Computed values

Q: What does DFT-PBEsol give for trigonal Mg2Zn2S3Se [P3m1, No. 156] ((0001) plane strained biaxially by -1.6%)?
A: The lattice constant a is 3.881 Å, the lattice constant c is 13.03 Å, the density is 3.465 g/cm³, the mean distance to the nearest neighbour is 2.371 Å, the shortest distance from S to its first shell of neighbours is 2.310 Å and the longest distance from S to its first shell of neighbours is 2.452 Å.

Task: estimate the DFT-PBE result for orthorhombic nickel germanide [Pnma, No. 62] ((010) plane strained biaxially by +2%).
Answer: lattice constant a 5.498 Å, lattice constant b 3.387 Å, lattice constant c 5.955 Å, density 7.865 g/cm³, mean distance to the nearest neighbour 2.364 Å and shortest distance from Ni to its first shell of neighbours 2.364 Å
In the lab, NiGe (Pnma) shows a = 5.4, b = 3.45, c = 5.85 Å (powder, X-ray diffraction, on the paper's own axes).

Task: estimate the DFT-PBE result for trigonal CaMn2Sb2 [P-3m1, No. 164] (external pressure of 6 GPa).
Answer: lattice constant a 4.285 Å, lattice constant c 7.218 Å, density 5.693 g/cm³, mean distance to the nearest neighbour 2.679 Å, shortest distance from Mn to its first shell of neighbours 2.580 Å and longest distance from Mn to its first shell of neighbours 2.942 Å
Experiment gives CaMn2Sb2 (P-3m1) at ambient pressure a = 4.52, c = 7.456 Å (single crystal, 120 K, single-crystal XRD).

Q: What does DFT-PBE give for orthorhombic ordered Ga0.75Al0.25P [Amm2, No. 38] ((001) plane strained biaxially by +1%)?
A: The lattice constant a is 3.934 Å, the lattice constant b is 7.865 Å, the lattice constant c is 10.91 Å, the density is 3.541 g/cm³, the mean distance to the nearest neighbour is 2.392 Å and the shortest distance from Al to its first shell of neighbours is 2.388 Å.

Q: What does DFT-PBE give for Mg2CdZnO4 [P4/mmm] (+2% uniaxial strain along [110])?
A: The lattice constant a is 4.495 Å, the lattice constant c is 4.419 Å, the density is 5.403 g/cm³, the mean distance to the nearest neighbour is 2.209 Å, the shortest distance from Zn to its first shell of neighbours is 2.209 Å and the longest distance from Zn to its first shell of neighbours is 2.247 Å.

Task: estimate the DFT-PBE result for LiTlSn2As4 [I-4] (at 3 GPa).
Answer: lattice constant a 6.023 Å, lattice constant c 11.80 Å, density 5.805 g/cm³ and mean distance to the nearest neighbour 2.519 Å

Task: estimate the DFT-PBE result for Fe5CoB6 [Amm2] (+1.2% biaxial strain in the (100) plane).
Answer: lattice constant a 8.800 Å, lattice constant b 2.921 Å, lattice constant c 7.523 Å, density 6.922 g/cm³, mean distance to the nearest neighbour 1.967 Å and shortest distance from Fe to its first shell of neighbours 2.121 Å

Task: estimate the DFT-PBEsol result for trigonal InGa2N3 [P3m1, No. 156] ((0001) plane strained biaxially by +3%).
Answer: lattice constant a 3.392 Å, lattice constant c 15.95 Å, density 6.191 g/cm³, mean distance to the nearest neighbour 1.995 Å, shortest distance from In to its first shell of neighbours 2.107 Å and longest distance from In to its first shell of neighbours 2.184 Å

Task: estimate the DFT-PBE result for orthorhombic Mg2ZnO3 [Immm, No. 71].
Answer: lattice constant a 3.029 Å, lattice constant b 4.275 Å, lattice constant c 9.071 Å, density 4.579 g/cm³ and mean distance to the nearest neighbour 2.125 Å

Task: estimate the DFT-PBEsol result for GeSi2 [P-3m1] (+2.4% uniaxial strain along [1-100]).
Answer: lattice constant a 3.960 Å, lattice constant c 9.487 Å, density 3.371 g/cm³, mean distance to the nearest neighbour 2.366 Å, shortest distance from Ge to its first shell of neighbours 2.397 Å and longest distance from Ge to its first shell of neighbours 2.456 Å

Q: What does PBE+D3(BJ) give for trigonal ordered In0.75Ga0.25Se [P3m1, No. 156] (+2% uniaxial deformation along [11-20])?
A: The lattice constant a is 3.967 Å, the lattice constant c is 16.52 Å, the density is 5.319 g/cm³, the mean distance to the nearest neighbour is 2.616 Å, the shortest distance from In to its first shell of neighbours is 2.628 Å and the longest distance from In to its first shell of neighbours is 2.791 Å.

Q: What does DFT-PBEsol give for K3Ta2NbO9 [P4/mmm]?
A: The lattice constant a is 3.986 Å, the lattice constant c is 11.96 Å, the density is 6.260 g/cm³, the mean distance to the nearest neighbour is 2.157 Å, the shortest distance from Ta to its first shell of neighbours is 1.993 Å and the longest distance from Ta to its first shell of neighbours is 1.993 Å.

Task: estimate the DFT-PBE result for orthorhombic Na4AgCl5 [Immm, No. 71].
Answer: lattice constant a 4.022 Å, lattice constant b 5.664 Å, lattice constant c 19.98 Å, density 2.752 g/cm³, mean distance to the nearest neighbour 2.822 Å and shortest distance from Na to its first shell of neighbours 2.816 Å

Q: What does PBE+U give for triclinic KTl2VF6 [P-1, No. 2]?
A: The lattice constant a is 6.199 Å, the lattice constant b is 6.305 Å and the lattice constant c is 6.397 Å.

Task: estimate the DFT-PBE result for tetragonal ordered PbSe0.5S0.5 [P4/mmm, No. 123] (+2.4% uniaxial deformation along [001]).
Answer: lattice constant a 4.316 Å, lattice constant c 6.260 Å, density 7.483 g/cm³, mean distance to the nearest neighbour 3.052 Å, shortest distance from S to its first shell of neighbours 3.052 Å and longest distance from S to its first shell of neighbours 3.130 Å

Q: What does DFT-PBEsol give for trigonal Y2InGa3N6 [P31m, No. 157]?
A: The lattice constant a is 5.945 Å, the lattice constant c is 5.548 Å, the density is 5.728 g/cm³, the mean distance to the nearest neighbour is 2.008 Å, the shortest distance from Ga to its first shell of neighbours is 1.915 Å and the longest distance from Ga to its first shell of neighbours is 2.060 Å.